First-principles data

| compound | space group | system | theory | remark | theoretical lowest direct band-gap energy E_dir [eV] | experiment |
|---|---|---|---|---|---|---|
| ordered Sn0.5Ge0.25Si0.25O2 | #65 | -1.2% uniaxial strain along [001] | HSE06@PBE | - | 3.358 | - |
| Mg2NbO6Y | #9 | - | HSE06@PBE | - | 5.571 | - |
| NbSe5Ta | #25 | - | GGA-PBE | doubtful: it relaxed to a cell whose proportions differ from the given one's by over 8% | 0.635 | - |
| InAgTi2O6 | I-42m | - | LDA+U | - | 1.344 | - |
| rock salt strontium monotelluride | #225 | -1% uniaxial strain along [111] | r²SCAN | - | 2.882 | unstrained SrTe (Fm-3m): smallest direct gap = 3.6 eV (optical spectroscopy) |
| AsIn6P5 | #21 | - | revPBE | - | 0.595 | - |
| Se4SnZr | #164 | -2% biaxial strain in the (0001) plane | PBE0 | - | 2.265 | - |
| C2GePb | #156 | on the lattice of PbSiC2 | HSE | - | 1.245 | - |
| InGaPAs | Cm | - | GW (G₀W₀@PBE) | - | 0.723 | - |
| S3SbTl3 | #160 | +2.25% uniaxial strain along [11-20], other dimensions held | GGA-PBE | - | 1.242 | - |
| wurtzite magnesium sulphide | #186 | - | PBE0@PBE | - | 5.194 | - |
| ordered Ge0.5Sn0.5SSe | - | sheet, -2.4% biaxial strain in its plane | HSE | - | 0.980 | - |